At the GGA-PBEsol level, an atomically thin sheet of SnGeS2Se2 (+2% uniaxial strain along a shortest lattice vector) shows a conduction band minimum below the vacuum level of 5.69 eV.

At the WC level, Cd2Zn3S4Se [R3m] (at 0.5 GPa) shows an average volume per atom of 21.7 Å³ per atom.

In experiments on CuSbS2 (Pnma), the formation enthalpy is -126.9 kJ/mol (powder, 298 K, EMF with a Cu+ solid electrolyte). At the PET-OMat-S (machine-learned potential) level, CuSbS2 [P3m1, No. 156] shows a formation energy from the elements of -0.03 eV/atom.

Measurements on unstrained CaCoSi2O6 (C2/c) find a volume of 11.09 Å³/atom (diffraction). At the rigid-ion Morse (force field) level, CaCoSi2O6 pyroxene (-1% uniaxial strain along [010]) shows an average volume per atom of 11.2 Å³ per atom.

According to GGA-PBE, FeNi5 [P-3m1, No. 164] (-1.2% uniaxial strain along [0001]) has an average lateral strain of 0.290 %.

At the r²SCAN level, GeSi2O6 [C222] (+3.6% biaxial strain in the (100) plane, other dimensions held) shows a CBM effective mass of 0.52 m_e.

According to GGA-PBEsol, YSc2InN4 [I-4m2, No. 119] has a CBM effective mass of 0.28 m_e.

At the LAK level, Al3Ga5N8 [Pmm2, No. 25] (remark: doubtful: it includes the strain energy of another functional's geometry) shows a formation energy from the elements of -0.62 eV/atom.

At the GGA-PBE level, Mn6Ga2CN [P4/mmm, No. 123] (-2.25% uniaxial strain along [001]) shows a theoretical band gap of 0.00 eV.

Experiment gives Lu2Si2O7 (C2/m) an optical gap of 7.15 eV (10 K, exciton peak in synchrotron VUV luminescence excitation). At the r²SCAN level, Lu2Si2O7 [P21/m, No. 11] shows a theoretical minimum direct band gap of 5.830 eV.

At the GGA-PBEsol level, Ni3Au [Pm-3m, No. 221] shows a mean density of states in a window of roughly ±0.2 eV centred on EF of 1.685 states/eV per atom, a spin polarization around the Fermi energy of -79.42 % and a maximum local spin moment of 0.506 Bohr magnetons.

At the GGA-PBE level, Na2AuScF6 [Fm-3m, No. 225] (remark: doubtful: it includes the strain energy of another functional's geometry) shows a formation energy from the elements of -2.52 eV/atom.

According to GGA-PBEsol, wurtzite GaSb [P63mc, No. 186] (+2% biaxial strain in the (10-10) plane) has an average volume per atom of 29.3 Å³ per atom.

At the GGA-PBE level, GdRuNiSi2 [I-4m2, No. 119] (+2.25% uniaxial strain along [001], other dimensions held) shows a magnetic moment per atom of 1.42 μ_B/atom.

At the MACE-MPA-0 (machine-learned potential) level, an atomically thin sheet of WMoTe4 (-1% uniaxial strain along a shortest lattice vector) shows a strain energy Es of 0.663 meV atom⁻¹ and a σ2D (uniaxial, tensile positive) of -0.579 N/m.

At the GGA-PBEsol level, TaNb2N3 [C2/m, No. 12] shows a formation energy from the elements of -1.18 eV/atom.

At the LDA level, KNi2PBr [I4mm, No. 107] (at 2 GPa) shows a mean density of states in a window of roughly ±0.2 eV centred on EF of 0.691 states/eV per atom.

According to PBE+D3(BJ), TaW2TiSe8 [Pmm2] has an average volume per atom of 20.5 Å³ per atom.

In experiments on Se (P3221), the density is 4.79 g/cm³ (metallic, 298 K) and a = 4.366, c = 4.954 Å (hexagonal A8). At the PBE+D3(BJ) level, trigonal Se shows a crystallographic density Dx of 5.419 g/cm³, an average nearest-neighbour interatomic distance of 2.445 Å, a unit-cell parameter a of 4.041 Å, a lattice parameter c of 5.134 Å and a shortest interatomic distance involving Se of 2.445 Å.

In experiments on SnO2 (P42/mnm), the volume is 11.97 Å³/atom (diffraction). According to GGA-PBEsol, SnO2 [P6222, No. 180] has an average volume per atom of 22.5 Å³ per atom.

According to SCAN, BiMn2SbO6 [R3] (spins ferromagnetic) (remark: doubtful: it includes the strain energy of another functional's geometry) has a formation energy from the elements of -1.68 eV/atom.

At the r²SCAN level, WAlN2 [P3m1, No. 156] (+2.4% biaxial strain in the (0001) plane) shows a mean density of states in a window of roughly ±0.2 eV centred on EF of 0.680 states/eV per atom, a mean Fermi velocity ⟨vF⟩ of 2.311 10⁵ m/s, a strain energy Es of 17.91 meV atom⁻¹ and an average in-plane stress (tensile positive) of 10.47 GPa.

According to vdW-DF-cx, ZrN [P63/mmc, No. 194] has a mean density of states in a window of roughly ±0.2 eV centred on EF of 0.369 states/eV per atom.

According to GGA-PBE, Ti2NbVO8 [C2/m, No. 12] (at 3 GPa) has a mean density of states in a window of roughly ±0.4 eV centred on EF of 0.360 states/eV per atom, a spin polarization around the Fermi energy of 74.26 % and a maximum local spin moment of 1.536 Bohr magnetons.

According to GGA-PBE, Ba2Ni5Ga4 [Cmce, No. 64] has a maximum local spin moment of 0.000 Bohr magnetons.

According to LDA, BaSnO2 [P4mm, No. 99] (-0.75% biaxial strain in the (001) plane) (remark: doubtful: it relaxed to a cell whose proportions differ from the given one's by over 8%) has a strain energy Es of 0.689 meV atom⁻¹ and an average in-plane stress (tensile positive) of -0.844 GPa.

According to r²SCAN, MgCd2ZnO4 [P3m1, No. 156] has an average volume per atom of 14.0 Å³ per atom.

Experimentally, CdZnSe2 (alloy, F-43m) has a band gap of 2.1 eV (experimental value quoted from Adachi's 2009 compilation). According to HSE06@PBE, CdZnSe2 [P-4m2, No. 115] has a theoretical band gap of 1.72 eV.

According to PET-OMat-S (machine-learned potential), TaNb2P3 [Imm2, No. 44] has a lowest optical phonon frequency at Γ (imaginary shown as negative) of 64.33 cm-1.

According to SevenNet-l3i5+D3(BJ) (machine-learned potential), Cs2HfCl3I3 [R3m, No. 160] has an average volume per atom of 38.9 Å³ per atom.

Measurements on unstrained ZrS (P4/nmm) find a volume of 19.88 Å³/atom (diffraction). According to revPBE, ZrS [P4/nmm, No. 129] (-1.5% biaxial strain in the (001) plane) has an average volume per atom of 18.0 Å³ per atom.

According to LDA, Mg2CdZnS4 [I-42m] (-2.4% biaxial strain in the (001) plane) has a strain energy Es of 4.910 meV atom⁻¹ and an average in-plane stress (tensile positive) of -1.629 GPa.